Benchmark for Bi2(SeO3)2(SeO4) (C2/c)

Volume. Calculations give 14.98 Å³/atom with r²SCANh, 15.61 Å³/atom with DFT-HSE06, 16 Å³/atom with DFT-PBE, 14.71 Å³/atom with DFT-PBEsol, 16.09 Å³/atom with MACE-MPA-0 (machine-learned potential), 14.49 Å³/atom with r²SCAN+rVV10, 14.72 Å³/atom with HSEsol, 15.02 Å³/atom with DFT-r2SCAN and 14.94 Å³/atom with PET-MAD-S 1.6 (machine-learned potential). In the lab it is 14.59 Å³/atom (173 K, diffraction).